Computed values

Within rVV10, L21 Ni2VSn is found to have a volume of 14 Å³ per atom. Experiment gives it a volume of 13.74 Å³/atom (diffraction).

Tl4PbTe3 (space group I4/mcm) was studied in rVV10, where its lattice constant a equals 9.030 Å and its lattice constant c equals 13.446 Å. In experiments on it, a = 8.84, c = 13.06 Å (tetragonal).

Cs (space group Im-3m) was studied in DFT-PBEsol (remark: from a calculation that gave no moduli), where its elastic constant C11 equals 2.3 GPa, its elastic constant C12 equals 2.0 GPa, its elastic constant C13 equals 2.0 GPa, its elastic constant C33 equals 2.3 GPa, its elastic constant C44 equals 1.5 GPa and its elastic constant C66 equals 1.5 GPa. Measurements on it find a C11 of 2.47 GPa (bcc), a C12 of 2.06 GPa (cubic, single crystal, 78 K) and a C44 of 1.48 GPa (bcc, single crystal, 78 K).

Within SCAN, ErSi (erbium monosilicide) (space group Cmcm) is found to have a volume of 21 Å³ per atom. In the lab, it shows a volume of 20.52 Å³/atom (diffraction).

Within HSEsol, monoclinic copper monoxide (space group C2/c) (remark: without LO-TO splitting) is found to have a highest zone-center phonon frequency of 698 cm⁻¹. Experimentally, it has a highest zone-centre phonon of 625 cm⁻¹ (monoclinic (tenorite), powder, 300 K, Raman spectroscopy).

Cr2AlC MAX phase (space group P63/mmc) was studied in revPBE, where its volume equals 11 Å³ per atom.

Within LAK, scheelite-type CaMoO4 (space group I41/a) (remark: without LO-TO splitting) is found to have a highest zone-center phonon frequency of 886 cm⁻¹. As measured, CaMoO4 (I41/a) has a highest zone-centre phonon of 879 cm⁻¹ (spontaneous Raman).

Ba3Cr2O8 (space group R-3m) was studied in revPBE, where its lattice constant a equals 5.881 Å and its lattice constant c equals 21.677 Å. In experiments on it, a = 5.73, c = 21.368 Å (hexagonal (rhombohedral) high-temperature phase, 200 K, hexagonal setting, neutron powder diffraction).

Fe2TiO4 (ferrous orthotitanate) (space group Imma) was studied in vdW-DF2, where its spin moment of Fe equals 3.25 μB. Experimentally, Fe2TiO4 (phase not stated) has an ordered moment of 4.2 μB (for Fe, 4.2 K).

Within BEEF-vdW, Rb2In2(Te4O10)(TeO3)2 (space group P-1) is found to have a lattice constant a of 5.876 Å, a lattice constant b of 7.824 Å, a lattice constant c of 11.383 Å, a cell angle α of 80.02 degrees, a cell angle β of 89.41 degrees and a cell angle γ of 70.43 degrees.

Sc5Pb3 (space group P63/mcm) was studied in DFT-PBEsol, where its formation energy equals -0.5 eV per atom. Measurements on Sc5Pb3 (P63/mcm) find a formation enthalpy of -490 kJ/mol (give or take 0.03, by direct synthesis calorimetry).

double perovskite cesium sodium iron chloride was studied in HSE06+D3, where its calculated least direct gap equals 3.15 eV. Experiment gives it a band gap of 2.48 eV (cubic ordered double perovskite, single crystal, 90 K, optical absorption).

Within r2SCAN0, BaV2O6·H2O (space group P212121) is found to have an isotropic shear modulus of 18.6 GPa, an isotropic Young's modulus of 47.4 GPa, an isotropic Poisson's ratio of 0.273, an elastic constant C11 of 65.5 GPa, an elastic constant C12 of 30.9 GPa and an elastic constant C13 of 24.7 GPa.

Within r2SCAN+D4, cubic sodium monosulfide is found to have a volume of 23 Å³ per atom. Experimentally, Na2S (Fm-3m) has a volume of 23.39 Å³/atom (diffraction).

perovskite gadolinium scandium oxide was studied in HSEsol, where its calculated band gap equals 6.2 eV.

half-Heusler ZrCoSb (space group F-43m) was studied in optB88-vdW, where its elastic constant C33 equals 266 GPa, its elastic constant C44 equals 65.3 GPa and its elastic constant C66 equals 65.3 GPa.